Calculated properties

monoclinic Ga₃PAs₂ (space group C2/m) (C2/m-type order, 50% pairs of dissimilar atoms) was studied in HSE06 (remark: doubtful: it includes the strain energy of another functional's geometry), where its enthalpy of formation equals -0.02 eV atom⁻¹.
rhombohedral KRb₂Ag₃BiSb (space group R3m) was studied in r²SCAN, where its compression modulus equals 19 GPa.
Within HSE06, Sc3Pd2Al4 (space group P-6) is found to have a calculated energy gap of 0.00 eV.
trigonal RbTlAg₂Te₂ (space group P3̄m1) was studied in PET-MAD-S 1.6 (machine-learned potential), where its compression modulus equals 27 GPa.
Within r²SCAN, orthorhombic BaSrGa₂Cl₁₀ (space group Imm2) is found to have an electron effective mass m* of 0.68 m_e.
orthorhombic Cu₃BrI₂ (space group Imm2) was studied in HSE06, where its calculated energy gap equals 2.55 eV.
Within PBEsol+DMFT, C6Br4O6Ru2 (space group C2/m) (at 8 GPa) is found to have a calculated energy gap of 2.62 eV.
Within MACE-MPA-0+D3(BJ) (machine-learned potential), orthorhombic LaLuSe₃ (space group Pnma) is found to have a compression modulus of 61 GPa.
BaB2O4 (space group R3c) (+1% uniaxial strain along [0001]) was studied in M11, where its calculated direct band gap equals 11.72 eV.
orthorhombic RuCuAl₂ (space group Imm2) was studied in MACE-MPA-0 (machine-learned potential), where its isotropic shear modulus μ (Hill approximation) equals 54.30 GPa, its Young's modulus E in the Hill approximation equals 143.4 GPa, its Poisson's ratio (Hill) equals 0.321, its vL (polycrystal) equals 5.566 km/s, its transverse elastic wave velocity in the polycrystal equals 2.860 km/s and its Debye characteristic temperature from elastic data equals 398.9 K.
Within HSE06+D3, hexagonal LuHI₂ (space group P6₃/mmc) ([112̄0] axis strained uniaxially by +0.8%) is found to have a calculated energy gap of 3.76 eV.
tetragonal ZrTiFe₂Ir₂Ga₂ (space group I4̄) was studied in PET-OMat-S (machine-learned potential), where its isotropic shear modulus μ (Hill approximation) equals 74.85 GPa, its Young's modulus E in the Hill approximation equals 200.3 GPa, its Γ-point frequency of the computational cell's topmost phonon branch equals 318.8 cm^-1, its energy per atom referenced to the P4̄m2-ordered phase with 100% unlike pairs equals 72.61 meV atom⁻¹, its Poisson's ratio (Hill) equals 0.338 and its vL (polycrystal) equals 5.221 km/s.
1T-HfSe2 (space group P-3m1) (-1.5% uniaxial strain along [0001]) was studied in optB88-vdW, where its volume equals 25.0 Å3/atom.
Within PBEsol, monoclinic Hf₃Zr₂N₅ (space group C2/m) (in the unit cell of Hf₃Nb₂N₅) is found to have a calculated energy gap of 0.00 eV.
CuAl3 (space group P63/mmc) (on the lattice of RhAl3) was studied in r²SCAN, where its ⟨dNN⟩ equals 2.488 angstrom and its average distance from the Cu site to its 11 nearest neighbors equals 2.657 angstrom.
tetragonal Y₂Pt₅P₂ (space group P4/mmm) was studied in PBEsol, where its enthalpy of formation equals -1.04 eV atom⁻¹.
PtSn4 (space group P3121) was studied in rev-vdW-DF2 (remark: doubtful: it includes the strain energy of another functional's geometry), where its enthalpy of formation equals -0.28 eV atom⁻¹.
orthorhombic Zr₂NbReS₈ (space group Imm2) ([001] axis strained uniaxially by +1.5%) was studied in r²SCAN+D3(BJ), where its volume equals 20.4 Å3/atom.
Within PBEsol+DMFT, rhombohedral PdZnO₂ (space group R3̄m) is found to have a largest local d moment surviving at long times in the paramagnet of 0.076 μB, a largest instantaneous d-electron local moment of 0.945 μB and a quasi-particle mass in units of the bare band mass of 1.077.
orthorhombic La₃Ni₂Ge₂ (space group Immm) was studied in r²SCAN+rVV10, where its enthalpy of formation equals -0.69 eV atom⁻¹.
Within SOGGA11, hexagonal MgZrS₂ (space group P6₃/mmc) is found to have a compression modulus of 102 GPa.
Within LDA, cubic Ni (space group Im3̄m) is found to have a volume of 10.1 Å3/atom. In experiments on Ni (Fm-3m), the volume is 10.94 Å³/atom (diffraction).
Rb3SbF6 (space group R3) (-2% biaxial strain in the (0001) plane) was studied in r²SCAN, where its strain-induced change in total energy equals 3.765 meV atom⁻¹ and its mean in-plane normal stress in the tension-positive convention equals -1.273 GPa.
monoclinic Mg₂Hg₂Zn₃CuS₈ (space group Pm) (in the unit cell of Mg₂Hg₂Zn₃CdS₈) was studied in r²SCAN, where its ⟨dNN⟩ equals 2.414 angstrom and its average distance from the Cu site to its 4 nearest neighbors equals 2.371 angstrom.